LiBiO2 (lithium bismuth oxide) (P21/c) / r2SCAN+rVV10 / calculated Eg 2.7 eV
NbEuNaKO5 (P4/nmm) / HSE06 / calculated Eg 3.5 eV
TaVO5 (Pnma) / r2SCAN+U+rVV10 / calculated Eg 2.6 eV
Al2MgSiAs4 (Cmcm) / r2SCAN / calculated Eg 1.6 eV
Na4CoGa3O8 (sodium cobalt gallium oxide) (R-3m) / HSE06 / calculated Eg 4.3 eV
LiCs2PO4 (Cmc21) / HSE06 / calculated Eg 6.3 eV
Ba3Al2ThO8 (barium aluminum thorium oxide) (P21) / r2SCAN / calculated Eg 4.9 eV
Sn2Ba3O5S2 (I213) / HSE06 / calculated Eg 1.9 eV
GeSe (R3m) / r2SCAN / calculated Eg 0.5 eV; vs measured: GeSe (orthorhombic): band gap 1.2 eV (approximate value)
LiCuO (lithium copper oxide) (I4/mmm) / DD-r2SCANH with spin-orbit coupling / calculated Eg 2.7 eV
BaAl4Se7 (barium aluminum selenide) (Pc) / HSEsol / calculated Eg 3.4 eV
BaSr3Zn4Sn19 (R3) / HSE06 / calculated Eg 0.2 eV
BeB2O4 (Pmn21) / HSE06 / calculated Eg 9.7 eV
NbSbO5 (C2) / HSE06 / calculated Eg 4.3 eV
CaPtSn2O6 (Cmmm) / HSE06 / calculated Eg 0.9 eV
RbTlMn3Te4 (rubidium thallium manganese telluride) (Pbam) / HSE06 / calculated Eg 2.0 eV
In2MgSe2S2 (P2/m) / r2SCAN+rVV10 / calculated Eg 0.0 eV
Cu2GeO3 (Cmc21) / HSE06 / calculated Eg 2.5 eV
tetragonal SiS2 (I-42d) / an optimally tuned hybrid / calculated Eg 4.9 eV
Tb12P3Se10 (P-1) / r2SCAN (remark: 4f levels left out) / calculated Eg 0.0 eV
Ga8Sn3Te17 (P4) / DD-RSH-CAM with spin-orbit coupling / calculated Eg 1.3 eV
BaO (barium oxide) (P63/mmc) / TASK / calculated Eg 4.0 eV; vs measured: BaO (cubic, Fm-3m): band gap 3.8 eV (300 K)
MoTe3O9 (R-3) / DD-r2SCANH with spin-orbit coupling / calculated Eg 4.0 eV
WSeS (P-6) / HSE06 / calculated Eg 1.2 eV; vs measured: WSeS (P3m1): optical gap 1.84 eV (film, 1 layer, photoluminescence band centre)
intermetallic TiNb3Zn (P4mm) / r2SCAN / calculated Eg 0.0 eV
CdF2 (cadmium fluoride) (P42/mnm) / HSE06 / calculated Eg 5.0 eV; vs measured: CdF2 (Fm-3m): band gap 7.8 eV (an indirect gap, at an unstated temperature)
intermetallic PdAl4 (Ccce) / r2SCAN / calculated Eg 0.0 eV
Rb5Li8Mg6H8F17 (Cmmm) / HSE06 / calculated Eg 4.2 eV
intermetallic TiPd5Hg2 (I4/mmm) / r2SCAN / calculated Eg 0.0 eV
Mo4VGeB2 (I4/mcm) / r2SCAN / calculated Eg 0.0 eV
BaRu2H6 (barium ruthenium hydride) (Fd-3m) / HSE06 / calculated Eg 1.9 eV
ZnP2 (zinc phosphide) (P41212) / r2SCANh / calculated Eg 2.2 eV; vs measured: band gap 2.14 eV (300 K, indirect absorption edge)